Simulation summary

Experiment gives Ti3SiC2 (P63/mmc) a bulk modulus of 185.6 GPa.
Q: What does r²SCAN, Reuss's bound at 300 K give for Ti3SiC2 (space group P63/mmc)?
A: The r2SCAN Reuss-averaged bulk modulus at 300 K is 186.0 GPa.